First-principles data

According to r2SCAN, tetragonal TlTb5Te4 (I4/m) has a bulk modulus B0 of 63 GPa.
At the r2SCAN+rVV10 level, cubic ordered Mg0.75Cd0.25 (Pm-3m) shows a bulk modulus B0 of 45 GPa.
According to r2SCAN+U+rVV10, Ti2VO4 (Fdd2) has a bulk modulus B0 of 181 GPa.
At the r2SCAN level, Th3Ru (Pnma) shows a bulk modulus B0 of 65 GPa.
At the r2SCAN+rVV10 level, orthorhombic LiInTeS (I212121) shows a bulk modulus B0 of 35 GPa.
According to r2SCAN+rVV10, 312 MAX phase Ti3GeC2 has a bulk modulus B0 of 192 GPa. As measured, Ti3GeC2 (P63/mmc) has a bulk modulus of 186 GPa (300 K, ultrasonic pulse echo).
According to r2SCAN, monoclinic SrSn3Se4 (Pm) has a bulk modulus B0 of 25 GPa.
At the r2SCAN level, tetragonal CeRuPN (P4/nmm) shows a bulk modulus B0 of 112 GPa.
According to r2SCAN, monoclinic Hf3FeSi3 (C2/m) has a bulk modulus B0 of 154 GPa.
At the r2SCAN+rVV10 level, trigonal NiAl2Se4 (P-3m1) shows a bulk modulus B0 of 39 GPa.
At the r2SCAN+U level, hexagonal Tl3MnO4 (P63) shows a bulk modulus B0 of 11 GPa.
At the r2SCAN+rVV10 level, CrTiBr6 (P-31c) shows a bulk modulus B0 of 18 GPa.